Q: What does DFT-r2SCAN give for cubic HfZrMoAu [F4̄3m, cubic]?
A: The density is 12.43 g/cm³, the mean distance to the nearest neighbour is 2.901 Å, the lattice constant a is 6.700 Å and the mean distance from the Au site to its 8 nearest neighbours is 2.901 Å.

Task: estimate the DFT-r2SCAN result for orthorhombic Ga₄S₄TeSe [Imm2, orthorhombic].
Answer: density 3.992 g/cm³, mean distance to the nearest neighbour 2.326 Å, lattice constant a 6.927 Å, lattice constant b 7.121 Å, lattice constant c 10.35 Å and mean distance from Te to its 2 nearest neighbours 2.554 Å

Task: estimate the DFT-r2SCAN result for tetragonal ZnPtAl₅ [P4/mmm, tetragonal].
Answer: density 5.666 g/cm³, mean distance to the nearest neighbour 2.621 Å, lattice constant a 4.115 Å, lattice constant c 6.843 Å and mean distance from the Zn site to its 12 nearest neighbours 2.850 Å

Q: What does DFT-r2SCAN give for LaYGaGe [Amm2]?
A: The density is 6.034 g/cm³, the mean distance to the nearest neighbour is 2.871 Å, the lattice constant a is 4.085 Å, the lattice constant b is 4.454 Å, the lattice constant c is 11.20 Å and the mean distance from the Ge site to its 2 nearest neighbours is 2.635 Å.

Q: What does DFT-r2SCAN give for ScAlB4 [Pmmm]?
A: The density is 3.467 g/cm³, the mean distance to the nearest neighbour is 1.975 Å, the mean distance from Sc to its 12 nearest neighbours is 2.462 Å and the mean distance from Al to its 12 nearest neighbours is 2.440 Å.

Task: estimate the DFT-r2SCAN result for BaAgIBr2 [C2/m].
Answer: density 4.786 g/cm³, mean distance to the nearest neighbour 2.871 Å, lattice constant a 14.98 Å, lattice constant b 10.03 Å, lattice constant c 4.919 Å and β of the conventional cell 92.55 °

Task: estimate the DFT-r2SCAN result for rhombohedral InGa₄As₂P₃ [R3m, rhombohedral].
Answer: density 4.735 g/cm³, mean distance to the nearest neighbour 2.404 Å, lattice constant a 3.979 Å, lattice constant c 48.85 Å and mean distance from the Ga site to its 4 nearest neighbours 2.422 Å

Q: What does DFT-r2SCAN give for tetragonal WZn₂Ga [P4/mmm, tetragonal]?
A: The density is 11.17 g/cm³, the mean distance to the nearest neighbour is 2.674 Å, the lattice constant a is 3.782 Å, the lattice constant c is 3.995 Å and the mean distance from the W site to its 12 nearest neighbours is 2.725 Å.

Task: estimate the DFT-r2SCAN result for tetragonal Ru₃CuSi₂ [P4/mmm, tetragonal].
Answer: density 9.372 g/cm³, mean distance to the nearest neighbour 2.484 Å, lattice constant a 2.900 Å, lattice constant c 8.908 Å and mean distance from the Cu site to its 14 nearest neighbours 2.748 Å

Q: What does DFT-r2SCAN give for orthorhombic Nb₆TaAl [Cmmm, orthorhombic]?
A: The density is 8.963 g/cm³, the mean distance to the nearest neighbour is 2.826 Å, the lattice constant a is 6.609 Å, the lattice constant b is 9.270 Å, the lattice constant c is 4.629 Å and the mean distance from the Ta site to its 8 nearest neighbours is 2.822 Å.

Task: estimate the DFT-r2SCAN result for orthorhombic Cs₂SiP₂ [Ibam, orthorhombic].
Answer: density 3.535 g/cm³, mean distance to the nearest neighbour 2.772 Å, lattice constant a 7.550 Å, lattice constant b 14.30 Å, lattice constant c 6.194 Å and mean distance from the Si site to its 4 nearest neighbours 2.283 Å
Experimentally, Cs2SiP2 (Ibam) has a = 14.127, b = 7.462, c = 6.196 Å (published cell from J. Less-Common Met. 175, on the paper's own axes).

Task: estimate the DFT-r2SCAN result for monoclinic Ca₃IrC₄ [C2/m, monoclinic].
Answer: density 4.638 g/cm³, mean distance to the nearest neighbour 1.853 Å, lattice constant a 15.42 Å, lattice constant b 3.630 Å, lattice constant c 4.756 Å and β of the conventional cell 104.2 °

Task: estimate the DFT-r2SCAN result for rhombohedral Ba₂SrB₂O₆ [R3̄m, rhombohedral].
Answer: density 4.833 g/cm³, mean distance to the nearest neighbour 1.746 Å, lattice constant a 5.517 Å, lattice constant c 18.76 Å and mean distance from the Sr site to its 6 nearest neighbours 2.463 Å

Q: What does DFT-r2SCAN give for Li2MgGeS2Se2 [C2]?
A: The density is 3.106 g/cm³, the mean distance to the nearest neighbour is 2.339 Å, the lattice constant a is 12.62 Å, the lattice constant b is 5.596 Å, the lattice constant c is 5.586 Å and the β of the conventional cell is 115.5 °.

Task: estimate the DFT-PBEsol result for monoclinic TaNi [P2₁/m, monoclinic].
Answer: density 14.33 g/cm³, mean distance to the nearest neighbour 2.557 Å, lattice constant a 2.720 Å, lattice constant b 4.357 Å, lattice constant c 4.705 Å and β of the conventional cell 95.11 °

Q: What does DFT-r2SCAN give for Sr3PdAl3Ge2 [P-62m]?
A: The density is 4.764 g/cm³, the mean distance to the nearest neighbour is 2.909 Å, the lattice constant a is 7.223 Å, the lattice constant c is 4.594 Å and the mean distance from the Sr site to its 15 nearest neighbours is 3.433 Å.

Q: What does DFT-r2SCAN give for rhombohedral W₂Nb₅ [R3̄m, rhombohedral]?
A: The density is 11.45 g/cm³, the mean distance to the nearest neighbour is 2.783 Å, the lattice constant a is 4.586 Å, the lattice constant c is 19.89 Å and the mean distance from the W site to its 8 nearest neighbours is 2.807 Å.

Q: What does DFT-r2SCAN give for rhombohedral Pd₂Ag₃ [R3̄m, rhombohedral]?
A: The density is 11.00 g/cm³, the mean distance to the nearest neighbour is 2.821 Å, the lattice constant a is 2.841 Å, the lattice constant c is 34.75 Å and the mean distance from the Pd site to its 12 nearest neighbours is 2.832 Å.

Task: estimate the DFT-HSE06 result for hexagonal K₆AgAuO₂ [P6̄m2, hexagonal].
Answer: density 2.777 g/cm³, mean distance to the nearest neighbour 2.803 Å, lattice constant a 7.601 Å, lattice constant c 6.830 Å and mean distance from the K site to its 2 nearest neighbours 2.551 Å

Q: What does DFT-r2SCAN give for monoclinic CdBeSSe [Cm, monoclinic]?
A: The density is 4.621 g/cm³, the mean distance to the nearest neighbour is 2.295 Å, the lattice constant a is 14.27 Å, the lattice constant b is 3.790 Å, the lattice constant c is 6.884 Å and the β of the conventional cell is 116.1 °.

Q: What does DFT-r2SCAN give for tetragonal HfTi₄ZrN₆ [P4/mmm, tetragonal]?
A: The density is 7.243 g/cm³, the mean distance to the nearest neighbour is 2.097 Å, the lattice constant a is 3.089 Å, the lattice constant c is 13.10 Å and the mean distance from the Zr site to its 6 nearest neighbours is 2.197 Å.

Q: What does DFT-HSE06 give for tetragonal zinc silicon diphosphide (ZnSiP₂) [P4̄m2, tetragonal]?
A: The density is 3.389 g/cm³, the mean distance to the nearest neighbour is 2.297 Å and the mean distance from Si to its 4 nearest neighbours is 2.280 Å.
When ZnSiP2 (I-42d) is measured, the density is 3.39 g/cm³ (X-ray).

Q: What does DFT-r2SCAN give for tetragonal BaCaGa [I4mm, tetragonal]?
A: The density is 3.792 g/cm³, the mean distance to the nearest neighbour is 3.259 Å, the lattice constant a is 3.908 Å, the lattice constant c is 14.17 Å and the mean distance from the Ga site to its 12 nearest neighbours is 3.513 Å.

Task: estimate the DFT-r2SCAN result for monoclinic InGa₃S₂Se₄ [Cm, monoclinic].
Answer: density 4.006 g/cm³, mean distance to the nearest neighbour 2.330 Å, lattice constant a 13.27 Å, lattice constant b 7.039 Å, lattice constant c 7.229 Å and β of the conventional cell 120.2 °

Q: What does DFT-r2SCAN give for LaYOs2Ge2Si4 [Amm2]?
A: The density is 7.825 g/cm³, the mean distance to the nearest neighbour is 2.515 Å, the lattice constant a is 6.033 Å, the lattice constant b is 6.026 Å, the lattice constant c is 10.11 Å and the mean distance from the Os site to its 5 nearest neighbours is 2.367 Å.

Task: estimate the DFT-PBEsol result for delafossite copper indium oxide [R3̄m, rhombohedral].
Answer: density 6.439 g/cm³, mean distance to the nearest neighbour 1.912 Å, lattice constant a 3.299 Å, lattice constant c 17.27 Å and mean distance from the In site to its 6 nearest neighbours 2.177 Å
Measurements on CuInO2 (R-3m) find a = 3.292, c = 17.388 Å (diffraction).

Q: What does DFT-r2SCAN give for tetragonal Ni₂CuTi [I4/mmm, tetragonal]?
A: The density is 8.073 g/cm³, the mean distance to the nearest neighbour is 2.537 Å, the lattice constant a is 3.659 Å, the lattice constant c is 7.030 Å and the mean distance from the Ti site to its 12 nearest neighbours is 2.554 Å.

Q: What does DFT-r2SCAN give for orthorhombic Rb₄HICl₂ [Cmmm, orthorhombic]?
A: The density is 3.015 g/cm³, the mean distance to the nearest neighbour is 3.232 Å, the lattice constant a is 9.479 Å, the lattice constant b is 13.35 Å, the lattice constant c is 4.707 Å and the mean distance from Cl to its 6 nearest neighbours is 3.348 Å.

Task: estimate the DFT-r2SCAN result for tetragonal TaAgCu₂ [P4/mmm, tetragonal].
Answer: density 11.81 g/cm³, mean distance to the nearest neighbour 2.714 Å, lattice constant a 2.805 Å, lattice constant c 7.432 Å and mean distance from the Cu site to its 12 nearest neighbours 2.747 Å

Q: What does DFT-r2SCAN give for hexagonal Zn₃Mg [P6₃/mmc, hexagonal]?
A: The density is 5.869 g/cm³, the mean distance to the nearest neighbour is 2.712 Å, the lattice constant a is 5.761 Å, the lattice constant c is 4.341 Å and the mean distance from the Mg site to its 12 nearest neighbours is 2.831 Å.

Q: What does DFT-r2SCAN give for tetragonal LaPtSi [I4₁md, tetragonal]?
A: The density is 9.011 g/cm³, the mean distance to the nearest neighbour is 2.693 Å, the lattice constant a is 4.280 Å, the lattice constant c is 14.57 Å and the mean distance from the Pt site to its 3 nearest neighbours is 2.450 Å.
In the lab, LaPtSi (I41md) shows a = 4.249 Å (LaPtSi type).

Task: estimate the DFT-PBEsol result for tetragonal LuCo₂Ge₂ [I4/mmm, tetragonal].
Answer: density 9.819 g/cm³, mean distance to the nearest neighbour 2.435 Å, lattice constant a 3.861 Å, lattice constant c 9.942 Å and mean distance from the Lu site to its 22 nearest neighbours 3.276 Å